DFT results

HfTa<sub>2</sub>C<sub>3</sub> [P-3m1]
functional: PBEsol
volume: 11.4 A^3/atom

Cd2SSe [Pmc21]
functional: PBEsol
volume: 26.5 A^3/atom

InGa<sub>3</sub>As<sub>3</sub>Bi [Amm2]
functional: PBEsol
volume: 26.1 A^3/atom

Bi<sub>3</sub>SbSeS<sub>2</sub>Te<sub>3</sub> [Cm]
functional: PET-MAD-S 1.6+D3(BJ) (machine-learned potential)
volume: 30.7 A^3/atom

Ta<sub>3</sub>CN<sub>2</sub> [Cm]
functional: r2SCAN
volume: 11.0 A^3/atom

Si<sub>2</sub>GeC [P-4m2]
functional: PET-OMat-S (machine-learned potential)
volume: 15.3 A^3/atom

InGa<sub>2</sub>As<sub>3</sub> [P3m1]
functional: PBEsol
volume: 24.7 A^3/atom

AlInPAs [Pm]
functional: PBE
volume: 24.8 A^3/atom

Cu3In2AlO6 [C2/m]
functional: MACE-MPA-0 (machine-learned potential)
volume: 12.9 A^3/atom

Au<sub>3</sub>Cu [Pm-3m]
functional: CHGNet 0.3.0 (machine-learned potential)
volume: 16.6 A^3/atom
experimental value: volume 15.58 Å³/atom (diffraction)

GeBi<sub>2</sub>S<sub>2</sub>Te<sub>2</sub> [R3m]
functional: rev-vdW-DF2
volume: 28.4 A^3/atom

CoNiCu [C2/m]
functional: PBEsol
volume: 10.7 A^3/atom

Co<sub>5</sub>Ag<sub>2</sub> [C2/m]
functional: MACE-MPA-0 (machine-learned potential)
volume: 13.2 A^3/atom

La<sub>4</sub>N<sub>3</sub>H<sub>3</sub> [P2/m]
functional: PBEsol
volume: 16.7 A^3/atom

Pt2GeSi [Pmn21]
functional: PBEsol
volume: 15.5 A^3/atom

Ga<sub>3</sub>AsSb<sub>2</sub> [Imm2]
functional: PET-OMAD-S (machine-learned potential)
volume: 26.5 A^3/atom

Mn9Ag2IrN3 [P-3m1]
functional: SevenNet-l3i5 (machine-learned potential)
volume: 12.2 A^3/atom

orthorhombic SnF<sub>2</sub>
functional: PBEsol
volume: 17.5 A^3/atom
experimental value: volume 18.11 Å³/atom (diffraction)

LuVSe<sub>4</sub> [I4<sub>1</sub>/amd]
functional: SevenNet-0 (machine-learned potential)
volume: 27.2 A^3/atom

Hf<sub>2</sub>SSe<sub>3</sub> [C2/m]
functional: PBE+D3(BJ)
volume: 23.8 A^3/atom

SiGeO4 [I-4m2]
functional: PBE
volume: 19.2 A^3/atom

SnGeSi<sub>4</sub>O<sub>12</sub> [C2]
functional: rigid-ion Morse (force field)
volume: 14.3 A^3/atom

MgCdSn2O6 [R3]
functional: RPBE
volume: 12.9 A^3/atom

BaCaZr<sub>2</sub>O<sub>6</sub> [I-42m]
functional: SevenNet-l3i5+D3(BJ) (machine-learned potential)
volume: 14.2 A^3/atom

demicheleite-(Br) (BiSBr) [Pnma]
functional: PET-OMat-S+D3(BJ) (machine-learned potential)
volume: 26.8 A^3/atom
experimental value: volume 26.00 Å³/atom (diffraction)

MgZnCd<sub>2</sub>O<sub>4</sub> [Cmc2<sub>1</sub>]
functional: r2SCAN
volume: 14.0 A^3/atom

ScAlN<sub>2</sub> [P4/mmm]
functional: PBEsol
volume: 9.9 A^3/atom

HfTi<sub>3</sub>N<sub>4</sub> [Pm-3m]
functional: SevenNet-l3i5 (machine-learned potential)
volume: 10.2 A^3/atom

tetragonal SrZrO<sub>3</sub>
functional: r2SCAN+D3(BJ)-ATM
volume: 13.8 A^3/atom
experimental value: SrZrO3 (Pnma): volume 13.79 Å³/atom (diffraction)

NiSnSb<sub>2</sub> [R3m]
functional: SevenNet-0 (machine-learned potential)
volume: 28.8 A^3/atom

zinc-blende AlP
functional: PET-OMat-S (machine-learned potential)
volume: 20.9 A^3/atom

HfTiSi<sub>4</sub> [Amm2]
functional: PET-MAD-S 1.6 (machine-learned potential)
volume: 15.1 A^3/atom